Simulation summary

Within DFT-HSE06, rhombohedral CdHg2Be2O5 (space group R3m, no. 160) is found to have an effective mass of electrons of 0.22 mₑ.
Within GAM, HfZr2TiN4 (space group Pmm2) is found to have an average volume per atom of 11.5 Å3/atom.
Within DFT-HSE06, cassiterite (SnO2) ((100) in-plane biaxial strain of -3.6%, no out-of-plane cell relaxation) is found to have a computed band gap Eg of 3.97 eV. As measured, unstrained SnO2 (rutile, P42/mnm) has a band gap of 3.7 eV (0 K).
Within DFT-r2SCAN, tetragonal Zn4LaCd (space group P4/mmm, no. 123) is found to have a density of 7.413 g/cm³, a mean nearest-neighbour distance of 2.792 Å, a unit-cell edge length a of 3.326 Å, a c-axis length of 10.38 Å and a mean bond length between the Zn site and its 13 nearest neighbours of 3.033 Å.
monoclinic InVO4 (space group C2/m, no. 12) was studied in DFT-r2SCAN, where its lowest zone-center optical phonon frequency (negative if imaginary) equals 41.00 cm⁻¹.
MgTe (space group Fm-3m) was studied in DFT-PBEsol, where its average volume per atom equals 25.7 Å3/atom. In the lab, MgTe (P63mc) shows a volume of 33.00 Å³/atom (diffraction).
Within DFT-PBEsol, WInO4 (space group C2/m) is found to have a ΘD (elastic) of 463.3 K.
tetragonal FeCo3Ga4 (space group P4/mmm, no. 123) was studied in rVV10 (remark: doubtful), where its near-Fermi-level density of states (DOS, window half-width ≈ 0.2 eV) equals 0.579 states/eV per atom and its DOS spin polarization near EF equals -21.53 %.